DFT results

LuIBr [P21/m]
functional: HSE06+D3(BJ)
volume: 29.2 Å³/atom

L10 CoPt [No. 123], (001)-plane biaxial strain: -1.5%
functional: DFT (PBEsol)
volume: 12.7 Å³/atom
measured: unstrained CoPt (P4/mmm): volume 13.34 Å³/atom (diffraction)

Ag1 Al2 Cu3 Ni2 [No. 160]
functional: SevenNet-l3i5 (machine-learned potential)
volume: 12.8 Å³/atom

Hf2ZrTiSi4 [Pm], -4.5% uniaxial strain along [100]
functional: SevenNet-0 (machine-learned potential)
volume: 16.5 Å³/atom